Fe(N2H4)(PO4) (Pccn): calculated and measured properties

### Volume
| source | value | notes |
|---|---|---|
| r2SCAN | 8.81 Å³/atom | calculated |
| measured | 8.72 Å³/atom | 293 K, diffraction |